Simulation summary

compound; symmetry; case; lab value; theory; result
SnMgSTe; P4/mmm, #123; at 0.5 GPa; -; DFT (PBE); "lattice constant a 4.122 Å; lattice constant c 6.077 Å; density 4.867 g/cm³; mean distance to the nearest neighbour 2.915 Å; shortest distance from Mg to its first shell of neighbours 2.915 Å; longest distance from Mg to its first shell of neighbours 3.039 Å"
PbSe₂O₅; P2₁/c, #14; -0.5% uniaxial strain along [010]; "PbSe2O5 (P21/c): a = 4.515 Å (295 K, diffraction structure determination, on the paper's own axes); unstrained PbSe2O5 (monoclinic): density 5.93 g/cm³ (X-ray diffraction)"; DFT (r2SCAN); "lattice constant a 4.576 Å; lattice constant b 9.484 Å; lattice constant c 12.54 Å; density 5.811 g/cm³; mean distance to the nearest neighbour 1.800 Å; shortest distance from Se to its first shell of neighbours 1.670 Å"
GaAlSc₂O₆; R3, #146; -; -; DFT (PBEsol); "lattice constant a 5.123 Å; lattice constant c 13.47 Å; density 4.600 g/cm³; mean distance to the nearest neighbour 1.938 Å"
3R-InCuO₂; -; +0.75% biaxial strain in the (11-20) plane; unstrained InCuO2 (delafossite, R-3m): a = 3.292, c = 17.388 Å; DFT (PBEsol); "lattice constant a 3.321 Å; lattice constant c 17.39 Å; density 6.358 g/cm³; mean distance to the nearest neighbour 1.917 Å; shortest distance from In to its first shell of neighbours 2.185 Å; longest distance from In to its first shell of neighbours 2.198 Å"